Calculated properties

[vdW-DF-cx] GdC2 (I4/mmm): ΔHf = -0.3 eV/atom [experiment: formation enthalpy = -25 kcal/mol (298 K)]
[MS2] Zr5Pb3 (P63/mcm): volume per atom = 23 Å³/atom [experiment: volume = 23.04 Å³/atom (diffraction)]
[vdW-DF2] Na3Si17 (No. 227): unit-cell edge length a = 15.037 Å [experiment: a = 14.712 Å (clathrate-II, 300 K, synchrotron powder XRD)]
[HSEsol] CsCl-type ScIr: unit-cell edge length a = 3.180 Å [experiment: a = 3.205 Å (CsCl type)]
[r2SCAN0] chalcopyrite CuGaSe2: unit-cell edge length a = 5.613 Å, c-axis lattice parameter = 11.030 Å [experiment: a = 5.618, c = 11.01 Å (chalcopyrite, 298 K)]
[revPBE+D3] fluorite CdF2: rigidity modulus μ of the isotropic aggregate = 27.2 GPa, isotropic modulus of elasticity E = 74.2 GPa, polycrystalline Poisson's ratio ν = 0.366, elastic constant C11 = 162 GPa, elastic constant C12 = 57.3 GPa, elastic constant C13 = 57.3 GPa [experiment: shear modulus = 33 GPa, Poisson's ratio = 0.36 (fluorite, 295 K, Hill average of single-crystal constants, ultrasonic pulse), C11 = 184 GPa (cubic), C12 = 67 GPa (cubic)]
[r2SCAN] diamond (C): energy required to separate the solid into free neutral atoms = 7.50 eV/atom [experiment: cohesive energy = 715 kJ/mol (diamond, enthalpy of sublimation)]
[BEEF-vdW] BaMgF4 (No. 36): volume per atom = 16 Å³/atom [experiment: volume = 14.47 Å³/atom (150 K, diffraction)]
[r2SCAN] L12 Fe3Pt (Pm-3m): volume per atom = 13 Å³/atom [experiment: volume = 12.97 Å³/atom (diffraction)]
[PBE+D3] YInO3 (No. 185) (remark: of the electrons alone, at long wavelengths): refractive index = 2.11, double refraction = 0.0441
[revTPSS] La3Te4 (No. 220): volume per atom = 32 Å³/atom [experiment: volume = 31.79 Å³/atom (diffraction)]
[BEEF-vdW, with its ensemble's spread] MoSi2-type OsAl2: ΔHf = -0.6 eV/atom
[r2SCAN0, Reuss's bound, as under hydrostatic pressure] CuMnO2 (C2/m): compression modulus = 120 GPa [experiment: bulk modulus = 116 GPa (monoclinic distorted delafossite, powder, synchrotron XRD in diamond anvil cell)]
[DD-r2SCANH with spin-orbit coupling] NaIn(TeO3)2 (No. 61), single point on the r2SCAN geometry: calculated Eg = 5.3 eV
[PBE0] Ba(N3)2 (No. 11): unit-cell edge length a = 5.474 Å, unit-cell parameter b = 4.399 Å, c-axis lattice parameter = 9.696 Å, angle β between lattice vectors a and c = 99.13 deg [experiment: a = 5.448, b = 4.399, c = 9.613 Å (single crystal, single-crystal X-ray diffraction, on the paper's own axes)]
[PBEsol, harmonic, on the crystal relaxed again in that] geikielite (MgTiO3) (remark: without LO-TO splitting): highest-frequency Γ mode without LO–TO splitting = 702 cm^-1 [experiment: highest zone-centre phonon = 714 cm⁻¹ (powder, 293 K, Raman spectroscopy)]